Q: What does r2SCAN give for Sb3Sr (space group C2/m)?
A: The density is 5.49 g/cm^3, the decomposition energy (negative if stable) is 64 meV/atom and the D(E_F) is 0.03 per eV per atom.

Task: estimate the r2SCAN, from the optical spectrum result for Tb12P3Se10 (space group P-1).
Answer: conduction-electron plasma energy 3.36 eV

Q: What does r2SCAN, from the optical spectrum give for tantalum triselenide (space group P21/m) (wavelength: 633, thickness: 10)?
A: The conduction-electron plasma energy is 2.04 eV.

Q: What does PBEsol give for Bi2GeO5 (space group Cmc21)?
A: The ΔH_f is -1.47 eV/atom.

Q: What does TASK give for AsO5Ta (space group C2)?
A: The calculated E_g^dir − E_g (TASK) is 0.48 eV.

Task: estimate the r2SCAN result for Co2TaSn (space group Fm-3m).
Answer: net magnetic moment μ 0.75 Bohr magnetons per atom

Task: estimate the G₀W₀@r2SCAN result for zirconium nitride (space group P63/mmc) (start: r²SCAN).
Answer: quasiparticle renormalization factor Z at E_F from G₀W₀ on top of r²SCAN 0.72, Fermi-level band narrowing in r2SCAN-based single-shot GW 0.00 % and G0W0 occupied bandwidth (r2SCAN starting point) 7.75 eV

Task: estimate the r2SCAN result for C3MoZr2 (space group P63/mmc).
Answer: V/N 11.9 Å^3/atom

Task: estimate the r2SCANh result for K2CdGeSe2S2 (space group Fmm2).
Answer: net magnetic moment μ 0.00 Bohr magnetons per atom

Q: What does r2SCAN+rVV10 give for the (10-11) BiO4SeYZr surface (space group R3m)?
A: The surface energy γ is 0.88 J/m^2.

Q: What does r2SCAN give for Cu2GeTe4Zn (space group Pc) (temperature: 300)?
A: The κ_ph ∥ c (300 K, BTE, r2SCAN) is 7.90 W/(m·K).
When Cu2GeTe4Zn (I-4) is measured, the thermal conductivity is 3.8 W/(m K) (295 K, less the electrons' part, lattice part).

Task: estimate the HSE06 with spin-orbit coupling where it matters, at 300 K result for MoAs2Te2 (space group P3m1).
Answer: hole density-of-states effective mass (HSE06) 1.53 m_e

Q: What does r2SCAN give for the (100) GePb3S4 surface (space group Pm)?
A: The surface energy γ is 0.14 J/m^2.

Q: What does r2SCAN give for the (01-12) aluminum perrhenate surface (space group R3c) (remark: may be polar)?
A: The surface energy γ is 0.43 J/m^2.

Q: What does r2SCAN+U give for Nb4O11Ti2V4 (space group C2/m)?
A: The V/N is 11.0 Å^3/atom.

Task: estimate the r2SCAN result for the (212) CdHgO4Tl2 surface (space group P4/mmm) (remark: perhaps lowered by a distortion).
Answer: surface energy γ 0.08 J/m^2